Simulation summary

| Formula | Space group | Case | Theory | Remark | Result | observed |
|---|---|---|---|---|---|---|
| trigonal Mg2O3Zn | P-3m1, #164 | biaxially strained by +1% in the (0001) plane | PBEsol | - | calculated smallest valence-to-conduction band gap at the same k-point 3.056 eV | - |
| tetragonal Ba3O9Sn2Ta | P4/mmm, #123 | - | SevenNet-0 (machine-learned potential) | - | C44 70.02 GPa | - |
| monoclinic ordered Sn0.5GeSi1.5N4 | Pm, #6 | pressure: 5 GPa | PBEsol | - | static dielectric constant κ 11 | - |
| chalcopyrite CuGaTe2 | I-42d, #122 | uniaxially strained by -1.5% along [001] | PBE | - | strain energy per atom 0.864 meV/atom; σ (uniaxial, tension positive) -0.639 GPa | - |
| hexagonal SZn | P63mc, #186 | biaxially strained by +4.5% in the (0001) plane | PBEsol | - | V/N 20 A^3/atom | unstrained SZn (8-layer polytype, P63mc): volume 19.71 Å³/atom (diffraction) |
| MgSnO2 | Imma | - | PBE+D3(BJ) | - | V/N 16 A^3/atom | - |
| h-BN | - | - | LDA | - | V/N 9 A^3/atom | volume 9.04 Å³/atom (diffraction) |
| In2AlP3 | P3m1 | - | PBE | - | calculated band gap 1.1 eV | - |
| hexagonal AuBiK5P | P63mc, #186 | - | PBE | doubtful: it includes the strain energy of another functional's geometry | formation energy -0.4 eV atom⁻¹ | - |
| orthorhombic Au2Se3Sn | Imm2, #44 | - | PET-MAD-S 1.6 (machine-learned potential) | - | shear modulus (VRH average) 10.19 GPa; Hill-averaged Young's modulus 28.14 GPa | - |
| trigonal ordered Sn0.2Si0.8C | P3m1, #156 | (0001) biaxial strain, ε∥ = -3.6%, ε⊥ = 0 | PBE | without LO-TO splitting | highest-frequency Γ mode without LO–TO splitting 959 cm-1 | - |
| rhombohedral ordered Ga0.5Al0.5P | R3m, #160 | - | PBE | without LO-TO splitting | highest-frequency Γ mode without LO–TO splitting 426 cm-1 | - |